First-principles data

| Formula | Space group | System | Theory | Remark | Conduction band minimum below the vacuum level [eV] | experimental value |
|---|---|---|---|---|---|---|
| antimony tritelluride (Sb₂Te₃) | Pnma | ultrathin sheet, 1-layer slab | HSE03 | - | 3.97 | - |
| CrGeTe₃ | - | ultrathin sheet | HSE06 | - | 4.23 | - |
| Na₂O₄SnZn (010) surface | C2/m | slab thickness = 4.7 Å | PBEsol+D3 | - | 3.73 | - |
| Al₂AsP (11-20) surface | P3m1 | slab thickness = 5.9 Å | HSE06 | - | 4.25 | - |
| AlBNP (11-20) surface | R3m | slab thickness = 7.9 Å | HSE06@PBE | - | 3.86 | - |
| α-cristobalite-like carbon dioxide (001) surface | - | slab thickness = 8.5 Å | LDA | - | 3.92 | - |
| SnSiO4 | P-421m | (100) surface, 4.5 Å film | PBE+D3 | - | 5.46 | - |
| magnesium silicon nitride (MgSiN₂) | P3m1 | (11-20)-oriented surface, slab thickness = 6.2 Å | r²SCAN | - | 2.79 | - |
| rock salt zinc(II) oxide (001) surface | Fm-3m | slab thickness = 14.9 Å | PBEsol | - | 4.36 | ZnO (P63mc): electron affinity 4.5 eV |
| GeS₂Sn | Pmc2₁ | ultrathin sheet, 5 layers thick | rev-vdW-DF2 | doubtful | 3.39 | - |
| brannerite-type cadmium metavanadate (010) surface | C2/m | slab thickness = 7.1 Å | PBEsol | - | 4.75 | - |
| zinc blende ZnS (110) surface | - | slab thickness = 3.8 Å | PBEsol | - | 3.26 | electron affinity 3.8 eV ((110) face, photoemission ionisation energy minus band gap) |
| AlAs₄Ga₃ (11-20) surface | R3m | slab thickness = 10.0 Å | HSE06+D3(BJ)-ATM | - | 4.14 | - |
| Cd3Hg2SeTe4 | I-4m2 | (100) surface, 7.0 Å film | PBE | - | 4.15 | - |
| 4H-cadmium(II) iodide | - | ultrathin sheet, 3 layers thick | r2SCAN+D3(BJ) | - | 3.87 | - |
| SnTe₂Zn | R3m | ultrathin sheet, 2 layers thick | r2SCAN+rVV10 | doubtful | 5.65 | - |
| BaSnF4 | P4/nmm | sheet, 2 layers | HSE06@PBE | - | 1.94 | - |
| CdSSeZn (010) surface | Pmc2₁ | slab thickness = 7.0 Å | r²SCAN | - | 3.77 | - |
| AlAs₃In₄P₂ (100) surface | C2 | slab thickness = 14.0 Å | PBEsol | - | 3.56 | - |
| CoCl2 | P-3m1 | sheet, 1 layer | TPSS | - | 5.59 | - |
| α-cristobalite silicon dioxide (100) surface | P4₁2₁2 | slab thickness = 7.6 Å | LDA | - | 2.12 | SiO2 (amorphous): electron affinity 0.9 eV (298 K) |
| HfS₆Zr₂ (11-20) surface | P-3m1 | slab thickness = 7.0 Å | HSE06 | - | 4.44 | - |
| theta-aluminium oxide (110) surface | C2/m | slab thickness = 8.6 Å | PBE | - | 3.24 | Al2O3 (amorphous): electron affinity 3 eV |
| monoclinic indium(II) selenide | - | ultrathin sheet, 3 layers thick | LDA | - | 4.49 | InSe (layered, R3m): electron affinity 4.45 eV (few layers) |
| o-hafnium dioxide (100) surface | Pca2₁ | slab thickness = 10.4 Å | HSE06@PBE | - | 2.33 | HfO2 (phase not stated): electron affinity 2.5 eV |
| cesium monoxide (Cs₂O) | R-3m | (11-20)-oriented surface, slab thickness = 8.5 Å | LDA | - | 1.73 | Cs2O (R-3m): electron affinity 0.6 eV (n-type) |
| ZnTe | F-43m | (110) surface, 17.2 Å film | HSE06 | - | 3.09 | ZnTe (F-43m): electron affinity 3.5 eV (300 K) |
| 2H-tungsten telluride | - | ultrathin sheet, 2 layers thick | rev-vdW-DF2 | - | 3.84 | - |
| AlGaP₂ (11-20) surface | R3m | slab thickness = 7.7 Å | RPBE | - | 4.17 | - |
| Sb4S3Te3 | - | sheet | PBE | doubtful | 5.03 | - |
| GeO₄Si (010) surface | P2₁/c | slab thickness = 6.5 Å | PBE | - | 5.62 | - |
| Al₃As₄In (010) surface | Cm | slab thickness = 6.1 Å | PBEsol | - | 4.47 | - |